DFT results

compound, space group, system, theory, result, experiment
MgIn2SiSn2, Ibam, -, DFT-r2SCAN, DOS within ~0.4 eV of EF 0.344 states/eV per atom, -
Sc5AlTe4, I4/m, P = 0.5 GPa, BEEF-vdW, DOS within ~0.2 eV of EF 0.546 states/eV per atom, -
IrRh3, Pm-3m, -, DFT (LDA), E_f -0.01 eV per atom, -
Au2Pb3, P6_3/mmc, "+1% (0001) biaxial strain, out-of-plane dimension fixed", DFT-r2SCAN, average distance from each atom to its closest neighbor 2.950 Å; shortest bond length from Au to its first coordination sphere 2.870 Å; longest Au–neighbour distance in the first coordination sphere 3.122 Å, -
CoNiAg14, Cmmm, -, PET-OMat-S (machine-learned potential), E_f 0.13 eV per atom, -
Ti5Al2C3 MAX phase, -, uniaxially strained by -1% along [11-20], DFT-r2SCAN, unit cell dimension c 48.61 Å; density 4.187 g/cc; average distance from each atom to its closest neighbor 2.249 Å; shortest bond length from C to its first coordination sphere 2.062 Å; longest C–neighbour distance in the first coordination sphere 2.196 Å; average lateral strain 0.180 %, "unstrained Ti5Al2C3 (R-3m): a = 3.064, c = 48.23 Å (powder, X-ray diffraction)"
SiSe2, P-3m1, under biaxial strain of +0.75% in the (0001) plane, rVV10, V/N 22.6 Å³ per atom, unstrained SiSe2 (Ibam): volume = 28.25 Å³/atom (diffraction)
SrCaTe4, P4/nbm, -, PET-OMat-S (machine-learned potential), E_f -1.10 eV per atom, -